First-principles data

## orthorhombic PbCd4Se5 (No. 44), (100) facet, 4.4-Å-thick slab
PET-MAD-S 1.6 (machine-learned potential) results
surface energy σ: 0.27 J/m2

## Ga4SeS3 (P3m1), Ge substituting for Ga (site 2 of 4), 1 in 16
LDA results
remark: doubtful: the moment doesn't fit the electron count, so bands are partly filled on this k-mesh
total magnetic moment per cell: 0.555 Bohr magnetons
largest single-site spin moment (m_max): 0.097 Bohr magnetons

## tetragonal ordered LuSi2Ta0.5Nb0.5O8 (No. 115)
HSE06@PBE results
calculated band gap: 4.95 eV

## Sr2Pt2Cd (Immm), (100) surface, 9.1 Å film
r²SCAN results
density of states N(E) averaged over approximately E_F ± 0.2 eV: 0.446 states/eV per atom

## ordered MoSSe0.5Te0.5, sheet
GGA-PBEsol results
a-axis length: 3.256 Å
lattice constant b: 5.625 Å
separation of the outermost nuclei along the surface normal: 3.428 Å

## rhombohedral CdMnSeTe (No. 160), (11-20) facet, 4.4-Å-thick slab
GGA-PBE results
remark: not the ground state
magnetic moment per atom: 1.25 μ_B/atom

## B2 nickel monoaluminide
r²SCAN results
a-axis length: 2.861 Å
measured: a = 2.88 Å (B2, kappa-iii precipitate in cast nickel-aluminium bronze)

## tetragonal ordered Li2TiSi0.5Ge0.5O5 (No. 115)
LDA results
calculated band gap: 3.44 eV

## Bi3SbS6, sheet
GGA-PBE results
remark: doubtful
E_vac − E_CBM: 4.35 eV

## cubic BAs (F-43m), neutral B-on-As antisite, 54-atom cell, As-rich
PET-OMat-S+D3(BJ) (machine-learned potential) results
energy of formation: 2.02 eV

## orthorhombic ZrNiSi2 (No. 31)
optB86b-vdW results
remark: doubtful: it includes the strain energy of another functional's geometry
formation energy per atom: -0.64 eV per atom

## monoclinic GaAlInP2As (No. 8)
GGA-PBE results
remark: doubtful: it includes the strain energy of another functional's geometry
alloy formation enthalpy from the Cm parent compounds GaAl2P2As and GaIn2P2As: 11.41 meV atom⁻¹

## cubic ordered CsCd0.5Hg0.5Cl3 (No. 225)
GGA-PBE results
remark: doubtful
direction-averaged hole mass m_h (harmonic mean): 0.579 m_e

## Au3Cu, (111) film, about 9 Å thick, with Ni for the outermost Au
optB86b-vdW results
magnetic moment per atom: 0.21 μ_B/atom

## monoclinic CuInW2O8 (No. 15)
GGA-PBEsol results
a-axis length: 9.545 Å
lattice constant b: 11.63 Å
lattice parameter c: 4.979 Å
density: 8.101 g/cm3
mean NN distance: 1.899 Å
lattice angle β of the conventional cell: 91.63 deg
measured: a = 9.658, b = 11.65, c = 4.986 Å (X-ray diffraction, on the paper's own axes)

## trigonal NbTaC (No. 156), (11-20) facet, 4.7-Å-thick slab
GGA-PBE results
surface energy σ: 3.16 J/m2